{"compound": "InAl4P3As2", "space_group": "Imm2", "method": "BLYP", "calculated Eg (direct) [eV]": 1.883}
{"compound": "GaAl4P2As3", "space_group": "I-4m2, #119", "system": "uniaxial strain ε = +0.75% along [110]", "method": "DFT-r2SCAN", "total energy per atom referenced to zero strain [meV per atom]": 0.339, "uniaxial stress σ (positive in tension) [GPa]": 0.667}
{"compound": "ScTe", "space_group": "P63/mmc", "system": "at 4.5 GPa", "method": "HLE17", "calculated Eg [eV]": 0.00}
{"compound": "LaAuAl", "space_group": "P-62m, #189", "method": "DFT (LDA)", "calculated Eg [eV]": 0.00}
{"compound": "Ti2BP", "space_group": "P6_3/mmc, #194", "method": "DFT-HSE06", "remark": "without LO-TO splitting", "highest Γ-point phonon frequency [cm⁻¹]": 607}
{"compound": "epsilon-triiron nitride", "method": "PET-OMat-S (machine-learned potential)", "atomic volume [Å³/atom]": 10.1, "expt.": "volume = 10.58 Å³/atom (diffraction)"}
{"compound": "NbPd", "space_group": "P4/nmm, #129", "method": "MS-B86bl", "E_f [eV/atom]": -0.32}
{"compound": "Ca2CuSnN", "space_group": "P4/mmm, #123", "method": "DFT-HSE06", "remark": "doubtful: it includes the strain energy of another functional's geometry", "E_f [eV/atom]": -0.37}
{"compound": "LaMnCoGe2", "space_group": "I-4m2, #119", "method": "DFT (LDA)", "net spin moment [μ_B/atom]": 0.44}
{"compound": "BaCaMgTe3", "space_group": "Cmcm", "system": "+1.5% biaxial strain in the (100) plane", "method": "DFT-r2SCAN", "maximum first-shell Ba–neighbour separation r_max [Å]": 3.597, "εzz (z normal to the (100) plane) [%]": -0.805}
{"compound": "vacancy-ordered double perovskite rubidium hexachlorostannate", "system": "uniaxial strain ε = +1% along [001]", "method": "DFT-PBEsol", "lowest ω_opt(Γ) (< 0 if imaginary) [cm⁻¹]": 10.58, "⟨ε∞⟩": 2.953, "n∞ (orientational average)": 1.718, "optical anisotropy Δn (ne − no)": -0.001, "expt.": "unstrained Rb2SnCl6 (Fm-3m): refractive index = 1.665 (powder, at 589 nm, grain immersion in white light)"}
{"compound": "Zn2OCl2", "space_group": "P-3m1, #164", "method": "rVV10", "Hill shear modulus [GPa]": 9.20, "Young's modulus E in the Hill approximation [GPa]": 25.84, "second-order elastic constant C11 [GPa]": 94.52, "second-order elastic constant C12 [GPa]": 76.20, "second-order elastic constant C13 [GPa]": 17.37}
{"compound": "MgPbSnS3", "space_group": "P3m1", "method": "DFT (LDA)", "atomic volume [Å³/atom]": 21.7}
{"compound": "Pt2InF8", "space_group": "C2/m, #12", "system": "(010) biaxial strain, ε = +3%", "method": "DFT-HSE06", "density of electronic states g(E) within roughly 0.4 eV on either side of the Fermi level [states/eV per atom]": 0.167}
{"compound": "InSn3", "space_group": "I4/mmm, #139", "method": "MACE-MPA-0 (machine-learned potential)", "K0 [GPa]": 43}
{"compound": "Cu3Au-type Ni3Mn", "method": "PET-OMat-S (machine-learned potential)", "atomic volume [Å³/atom]": 11.2, "expt.": "volume = 11.60 Å³/atom (diffraction)"}
{"compound": "CuGaO2", "space_group": "I-42d", "method": "DFT-PBEsol", "lowest ω_opt(Γ) (< 0 if imaginary) [cm⁻¹]": -75.08}
{"compound": "Mg5CdPt4Au2", "space_group": "I4/mmm", "system": "at 10 GPa", "method": "DFT-PBEsol", "remark": "without LO-TO splitting", "highest Γ-point phonon frequency [cm⁻¹]": 352}
{"compound": "Pb3BeN2O", "space_group": "P4/mmm, #123", "method": "DFT-PBEsol", "density of electronic states g(E) within roughly 0.2 eV on either side of the Fermi level [states/eV per atom]": 0.261}
{"compound": "Ti6TaMoGe4", "space_group": "C2/m, #12", "method": "DFT-PBEsol", "polycrystalline longitudinal sound velocity [km s⁻¹]": 5.620, "transverse wave speed cT in a polycrystalline solid [km s⁻¹]": 2.921, "elastic Debye temperature θD [K]": 391.4}
{"compound": "Cs2Y2S3Te", "space_group": "P3m1, #156", "system": "(0001) in-plane biaxial strain of -4.5%, no out-of-plane cell relaxation", "method": "DFT-r2SCAN", "lowest ω_opt(Γ) (< 0 if imaginary) [cm⁻¹]": 43.90, "⟨ε∞⟩": 5.539, "n∞ (orientational average)": 2.353}
{"compound": "BaSrSb2O4Cl2", "space_group": "Amm2, #38", "method": "MACE-MPA-0 (machine-learned potential)", "K0 [GPa]": 41}
{"compound": "Te (tellurium)", "space_group": "R-3, #148", "method": "DFT-HSE06", "calculated Eg (direct) [eV]": 1.551, "expt.": "Te (P3121): band gap = 0.33 eV"}
{"compound": "In4BSb5", "space_group": "R3m, #160", "method": "r²SCAN+SOC", "density of electronic states g(E) within roughly 0.2 eV on either side of the Fermi level [states/eV per atom]": 0.069}